First-principles data

Compound; Symmetry; System; observed; Functional; Remark; Result
Ba2SrAu6; P6/mmm; -; -; WC; -; density of electronic states g(E) within roughly 0.2 eV on either side of the Fermi level 0.325 states/eV per atom
Pt4Ni3Sn; I4/mmm; -; -; SevenNet-0 (machine-learned potential); -; B0 199 GPa
K2NaCrF6; Fm-3m; (110) surface, 8.8 Å film; -; r2SCAN+rVV10; -; CBM depth below vacuum 2.30 eV
TaNbRu4Rh2; Pmm2; neutral V_Ru defect (site 1 of 4), 32-atom supercell, referenced to the pure elements; -; HSE06 hybrid DFT; doubtful: it includes the strain energy of another functional's geometry; formation energy E_f 2.90 eV
SnSSe; -; two-dimensional (2D) nanosheet; -; HISS; -; CBM depth below vacuum 5.05 eV
Cd3ZnS2Te2; P3m1; neutral Cd-on-Te antisite (next to 4 Cd), 32-atom cell, from the pure elements; -; AM05; doubtful: it includes the strain energy of another functional's geometry; formation energy E_f 2.64 eV
U2PdS4; Fdd2; -; a = 10.725, b = 13.148, c = 8.381 Å (diffraction, on the paper's own axes); DFT (PBEsol); -; "cell length a 10.38 angstrom; b-axis lattice constant 13.04 angstrom; unit cell dimension c 8.041 angstrom"
ordered Cd0.4Zn0.6S; Cm; Hg_Cd defect (site 2 of 2), on 1 of 6 sublattice sites; -; DFT-LDA; -; "calculated largest Eg near the Fermi energy 1.181 eV; calculated gap between the highest occupied and lowest unoccupied levels 1.181 eV"
powellite (CaMoO4); -; (001) surface plane, 8.5 Å thick layer; -; DFT-LDA; -; VBM depth below vacuum 7.68 eV
Mg2YCu9; C2/m; neutral V_Mg defect, 36-atom supercell, referenced to the pure elements; -; DFT (PBEsol); -; formation energy E_f 2.03 eV
W3MoSe3Te5; P3m1; Sb substituting for W (next to 6 Se), 1 in 9; -; rVV10; -; calculated gap between the highest occupied and lowest unoccupied levels 0.000 eV
Cr4AgZnS8; F-43m; vanadium atom occupying a Cr lattice site, 12.5% V substitution; -; PBEsol+DMFT; -; "largest lasting magnetic moment of any d shell in the paramagnetic regime 3.051 μB; largest instantaneous d-shell magnetic moment 3.283 μB"